First-principles data

| Formula | Symmetry | System | Method | Remark | Result | experiment |
|---|---|---|---|---|---|---|
| ZrNiAuSi2 | I-4m2 | on the lattice of ZrNiCuSi2 | r²SCAN+rVV10 | - | density of states within about 0.2 eV of the Fermi energy 0.312 states/eV per atom | - |
| tetragonal Pd10Au2SeS | I4/mmm | uniaxial strain ε = +1% along [001] | PET-OMat-S (machine-learned potential) | - | strain energy 0.477 meV/atom; σ (uniaxial, tension positive) 0.953 GPa | - |
| orthorhombic MgZr3O | Cmcm | - | HSE06 | - | calculated electronic band gap 0.00 eV | - |
| trigonal Ge6SiC | P3m1 | (0001)-plane biaxial strain: -1.2% | N12 | - | V/N 19.1 Å3/atom | - |
| CdSiF6 | R-3 | - | AM05 | - | calculated Eg (direct) 5.192 eV | - |
| CrPt6Mn | P4/mmm | - | PBEsol+DMFT | - | maximum PM-phase persistent d-shell moment 3.909 Bohr magnetons; largest unscreened (instantaneous) d-shell local moment 4.021 Bohr magnetons | - |
| C | C2/m | +1% uniaxial strain along [100], other dimensions held | mBJ | - | average electron effective mass 0.46 m_0 | unstrained C (diamond, Fd-3m): electron mass = 0.386 m_e (single crystal, conductivity, time-resolved cyclotron resonance) |
| Ge2SiN4 | I-42d | +2% uniaxial strain along [001], other dimensions held | HSE06 | - | average nearest-neighbor distance 1.778 Å; distance from germanium to the closest atom in its first coordination shell 1.850 Å; first-shell Ge bond distance (max.) 1.855 Å | - |
| orthorhombic HfGe2 | Cmcm | uniaxial strain ε = -1.5% along [100] | PET-OMAD-S (machine-learned potential) | - | V/N 17.3 Å3/atom | unstrained HfGe2 (Cmcm): volume = 18.03 Å³/atom (diffraction) |
| tetragonal FeCoNi4Zn2C2 | I4/mmm | - | r2SCAN | - | density of states within about 0.2 eV of the Fermi energy 0.498 states/eV per atom; Voigt–Reuss–Hill shear modulus 98.03 GPa; Hill-averaged Young's modulus 257.0 GPa; c11 315.7 GPa; c12 215.2 GPa; c13 125.1 GPa | - |
| monoclinic TaNbGaC | Pm | - | MVS | - | density of states within about 0.2 eV of the Fermi energy 0.334 states/eV per atom | - |
| trigonal CaYZn2Ga2 | P-3m1 | - | optB88-vdW | - | density of states within about 0.2 eV of the Fermi energy 0.412 states/eV per atom | - |
| tetragonal Ag6SnSO8 | I41/amd | (110)-plane biaxial strain: -1% | MACE-MPA-0 (machine-learned potential) | - | strain energy 0.756 meV/atom; mean in-plane normal stress in the tension-positive convention -0.794 GPa | - |
| orthorhombic Sc2Zn5In | Amm2 | - | r2SCAN | - | density of states within about 0.2 eV of the Fermi energy 0.441 states/eV per atom | - |
| orthorhombic C6H11NO2 | Pna21 | under 2 GPa | r2SCAN | - | direction-averaged hole mass mh (harmonic mean) 1.850 m_0 | - |
| monoclinic Co2Al3Ni3 | Pm | - | r²SCAN+rVV10 | doubtful: it includes the strain energy of another functional's geometry | enthalpy of formation -0.35 eV atom⁻¹ | - |
| tetragonal Zr4CrS4 | I4/m | - | PBEsol | - | density of states within about 0.2 eV of the Fermi energy 0.478 states/eV per atom | - |
| triclinic Cu2AlGaSSe3 | P1 | - | HSE06 | - | average electron effective mass 0.16 m_0 | - |
| orthorhombic WMoIrCu | Pmm2 | uniaxial [010] strain of +2%, laterally clamped | PBEsol | - | density of states within about 0.2 eV of the Fermi energy 0.684 states/eV per atom; average Fermi velocity 4.027 10⁵ m/s; strain energy 9.028 meV/atom; σ (uniaxial, tension positive) 10.12 GPa | - |
| monoclinic Hf2InTe4 | P2/m | - | r²SCAN+SOC | - | density of states within about 0.2 eV of the Fermi energy 0.408 states/eV per atom | - |
| Y5AgIn4 | P4/mmm | - | HSE06 | - | density of states within about 0.2 eV of the Fermi energy 0.348 states/eV per atom | - |
| rhombohedral CaLa2RhO6 | R-3 | (0001)-plane biaxial strain: -2.25% | OFR2 | doubtful: the average over energy may be far from the value at the Fermi level itself, and can even change the other way | density of states within about 0.2 eV of the Fermi energy 0.519 states/eV per atom | - |
| monoclinic Ce3Co2Zn2 | C2/m | under 6 GPa | PET-OMat-S (machine-learned potential) | - | V/N 18.8 Å3/atom | - |
| TlInCdGeSe4 | I222 | - | LDA | doubtful: it includes the strain energy of another functional's geometry | enthalpy of formation -0.31 eV atom⁻¹ | - |
| H2InCl5 | P1 | on the lattice of H2GaCl5 | GAM | - | calculated Eg (direct) 3.734 eV | - |
| t-LaVO4 | - | uniaxial strain ε = -2% along [100] | PBEsol | - | V/N 14.8 Å3/atom | unstrained LaVO4 (P21/c): volume = 13.91 Å³/atom (diffraction) |
| trigonal ZrSe2O6 | P-3m1 | +3% biaxial strain parallel to (0001), zero out-of-plane strain | r²SCAN+D3(BJ) | doubtful | average electron effective mass 0.85 m_0 | - |
| rhombohedral IrYF6 | R-3 | - | PBEsol | - | Voigt–Reuss–Hill shear modulus 14.16 GPa; Hill-averaged Young's modulus 24.82 GPa; c11 24.63 GPa; c12 -15.70 GPa; c13 7.24 GPa | - |
| cubic NbVCl6 | Fm-3m | - | LDA+U | - | net magnetic moment μ 0.25 μB/atom | - |
| trigonal CaB2F8 | P-3m1 | (0001)-plane biaxial strain: -0.8% | rev-vdW-DF2 | - | ε⊥ (normal to the (0001) plane) 1.893 % | - |
| rock-salt TlCl | Fm-3m | +2% biaxial strain in the (110) plane, other dimensions held | PBEsol | - | softest optical mode frequency at q = 0 (negative if unstable) 58.02 cm-1; relative permittivity εr (electronic contribution, averaged over directions) 4.447; polarization-averaged long-wavelength refractive index 2.109 | unstrained TlCl (Pm-3m): electronic permittivity = 5.1 (table mostly at 300 K), refractive index = 2.247 (at 589 nm, 298 K) |
| monoclinic AgMnInTe3 | Cm | 120° spin-spiral state | r2SCAN | - | net magnetic moment μ 0.00 μB/atom | - |